First-principles data

compound & symmetry & system & experiment & method & result \\
\hline
Ba2 Bi1 O6 Ta1 & C2/m & uniaxial strain ∥ [001]: -0.75% & Ba2 Bi1 O6 Ta1 (R-3): band gap 3.2 eV (film, 40 nm, optical absorption) & GLLB-SC & theoretical smallest direct gap 4.352 eV \\
S1 Se1 Sn1 Zn1 & P6$_3$mc & - & - & DD-RSH-CAM & theoretical smallest direct gap 1.555 eV; median energy of the optical transitions 4.984 eV \\
ordered SnSe$_{0.5}$Te$_{0.5}$ & Cm & - & - & HSE06 & theoretical smallest direct gap 1.088 eV \\
Ag2 Hf1 Rb2 Te4 & C2/m & - & - & HSE06 & theoretical smallest direct gap 0.476 eV \\